Crystal & Symmetry & System & Functional & Remark & Result & lab value \\
\hline
Ba₃HfTi₂O₉ & P4/mmm, #123 & - & r2SCAN meta-GGA & - & CBM effective mass 0.71 m₀ & - \\
wurtzite BAs & P63mc & - & PET-OMAD-S (machine-learned potential) & - & enthalpy of formation 0.0 eV atom⁻¹ & - \\
CoNiSi₄ & P4/nmm, #129 & - & DFT (PBE) & - & cell volume per atom 13 Å3/atom & - \\
delafossite ScCuO₂ & R3̄m, #166 & P = 6 GPa & DFT (PBEsol) & - & cell volume per atom 12 Å3/atom & ScCuO2 (R-3m) at ambient pressure: volume = 12.75 Å³/atom (diffraction) \\
ordered Hf₀.₅Ti₀.₅S₂ & P4̄m2, #115 & - & DFT (PBE) & - & enthalpy of formation -1.1 eV atom⁻¹ & - \\
ordered Cd₀.₈Hg₀.₂Se & P3m1, #156 & P3m1 configuration, 20% heteroatomic pairs & Stillinger-Weber (force field) & - & cell volume per atom 28 Å3/atom & - \\
HfZr₄C₂N₃ & Cm, #8 & - & AM05 & - & calculated bandgap 0.0 eV & - \\
magnesium titanate & C2/m, #12 & +4.5% (001) biaxial strain & MACE-MPA-0+D3(BJ) (machine-learned potential) & without LO-TO splitting & highest-frequency Γ mode without LO–TO splitting 794 cm-1 & unstrained MgTiO3 (R-3): highest zone-centre phonon = 714 cm⁻¹ (powder, 293 K, Raman spectroscopy) \\
Mn₂Al₂PbSi & P4mm, #99 & - & MACE-MPA-0 (machine-learned potential) & - & lowest Γ-point phonon frequency excluding acoustic modes (imaginary reported as negative) 97.39 cm-1 & - \\
CoNi₃Si₄ & R3, #146 & uniaxial strain ∥ [0001]: -1% & r2SCAN meta-GGA & - & cell volume per atom 11 Å3/atom & - \\
HfNbSi₂O₈ & P2, #3 & - & LAK & - & calculated bandgap 0.0 eV & - \\
HfGeO4 & I41/a & +2.25% shear strain between [100] and [001] & optB88-vdW & doubtful & orientationally averaged effective hole mass (harmonic average) 1.447 m₀ & - \\